Simulation summary

Calculations on a neutral vacant Al site (Vac_Al) (site 5 of 5) in ordered W0.5Mo0.5Al5 (P312) (relative to the pure elements, supercell of 36 atoms) with r²SCAN yield a defect formation enthalpy ΔHf of 2.25 eV.

With LDA, we obtain for a (010)-oriented surface of scandium copper indium oxide ScCu3In2O6 (C2/m) (14.8 Å thick) an ionization potential (IP) of 4.74 eV.

Calculations on In2Ga (Fmmm) with GGA-PBEsol yield a V/N of 23.0 Å3/atom.

Calculations on a thin film exposing the (110) face of CuSn4 intermetallic (roughly 8 Å in thickness, outermost Sn sites occupied by Al) with r²SCAN yield an E_vac − EF of 4.30 eV.

With WC, we obtain for Na4MoWO8 (F-43m) a formation energy of -2.11 eV/atom.

Calculations on Mo substituting for Hf in Ta2Hf2CN3 (P-6m2) (1 in 8) with LDA (remark: doubtful: it includes the strain energy of another functional's geometry) yield a ΔE_sub of 2.78 eV.

Calculations on a neutral O vacancy (site 4 of 4) in Cd2MoWO8 (P2) (24-atom cell) with HSE06@PBE yield a calculated maximum gap around the Fermi energy of 2.222 eV and a calculated energy gap between occupied and unoccupied states of 1.960 eV.

With PBE+D3(BJ), we obtain for a sheet of TiSSe (P63mc) (3 layers) (remark: doubtful) an electron affinity (EA) of 5.94 eV.

Calculations on Li4CaB2O6 (Pnnm) with GGA-PBE yield a cell length a of 8.130 angstrom, a length of lattice vector b of 9.318 angstrom, a lattice parameter c of 3.505 angstrom, a calculated density of 2.319 g/cm³, an average nearest-neighbour interatomic distance of 1.643 angstrom and an average bond length from Ca to its 6 closest atoms of 2.377 angstrom. In the lab, Li4CaB2O6 (Pnnm) shows a = 8.095 Å (powder, diffraction, on the paper's own axes).

With GGA-PBE, we obtain for CuPt-ordered In0.5Ga0.5P(11-20) surface (6.1 Å thick) a calculated bandgap energy of 0.63 eV. In the lab, bulk In0.5Ga0.5P (CuPt-ordered, R3m) shows a band gap of 1.85 eV (298 K, ordered alloy, smallest gap observed).

With rSCAN, we obtain for MoReS3Se (Pm) an average DOS within approximately ±0.2 eV of the Fermi level of 0.441 states/eV per atom.

With GGA-PBE, we obtain for Cl substituting for O (site 2 of 2) in a sheet of MoO2Br2 (25% Cl) a total spin moment ms of the cell of 1 Bohr magnetons.

Calculations on a 2D form of ordered In0.75Ga0.25Se0.75S0.25 (Pm) (1L) with HSE06@PBE yield a calculated minimum direct energy gap of 2.480 eV.

With GGA-PBEsol, we obtain for a neutral vacant O site (Vac_O) (next to 1 Hf and 2 Zr) in ordered Hf0.5Zr0.5O2 (P21/c) (supercell of 36 atoms) an average outward breathing displacement of the defect's nearest neighbours of 0.000 angstrom and a maximum atomic displacement in the host lattice of 0.104 angstrom.

With optB88-vdW, we obtain for Ta (Im-3m) an average DOS within approximately ±0.4 eV of the Fermi level of 1.323 states/eV per atom.

Calculations on ordered SnSb2S1.5Te2.5 (Pm) with rev-vdW-DF2 yield a calculated density of 5.812 g/cm³, an average nearest-neighbour interatomic distance of 2.855 angstrom, a cell length a of 7.118 angstrom, a length of lattice vector b of 4.195 angstrom, a lattice parameter c of 14.26 angstrom and a cell angle beta (conventional cell) of 102.0 degrees.

Calculations on a Ga-for-Sn substitution (Ga_Sn) in tin oxide SnO (Pmmn) (doped with 6.25% gallium and biaxially strained by -1.6% in the (100) plane) with PBE+D2 yield an average DOS within approximately ±0.4 eV of the Fermi level of 0.098 states/eV per atom.

Calculations on a 2D form of ordered Mo0.5W0.5STe with GGA-PBE (remark: doubtful) yield an electron affinity (EA) of 4.69 eV.

Calculations on the tantalum niobium vanadium oxide TaNb2VO8 (C222) with GGA-PBEsol (remark: doubtful: the cell and its end members may not have kept one structure) yield a mixing enthalpy with respect to C222 Nb3VO8 and C222 Ta3VO8 of -1.149 meV atom⁻¹.

With GGA-PBEsol, we obtain for wurtzite InSb(10-10) surface (P63mc) (8.0 Å thick) an electron affinity (EA) of 3.94 eV. When InSb (phase not stated) is measured, the electron affinity is 4.59 eV (77 K).

Calculations on an Ag-for-Li substitution (Ag_Li) in lithium titanium oxide LiTi2O4 (I41/amd) (1 out of 4) with GGA-PBE yield a ΔE_sub of 4.21 eV.

With GGA-PBE, we obtain for ordered ZnS0.5Se0.5(010) surface (Pmc21) (6.8 Å thick) an average nearest-neighbour interatomic distance of 2.369 angstrom, a film thickness t from the outermost nuclear positions of 4.985 angstrom and a minimum interatomic distance of 2.334 angstrom.

With GGA-PBEsol, we obtain for a (110)-oriented surface of vanadium nickel silicide VNiSi (F-43m) (5.7 Å thick) a maximum spin magnetic moment on a single atom of 0.461 Bohr magnetons.

With GGA-PBEsol, we obtain for SrAl4 intermetallic (I4/mmm) an average DOS within approximately ±0.4 eV of the Fermi level of 0.303 states/eV per atom.